{"compound": "delta′-NbN", "space_group": "P63/mmc", "system": "-1.5% uniaxial strain along [11-20]", "method": "optPBE-vdW", "mean atomic volume [Å³ per atom]": 10.7, "lab value": "unstrained NbN (P63/mmc): volume 10.55 Å³/atom (diffraction)"}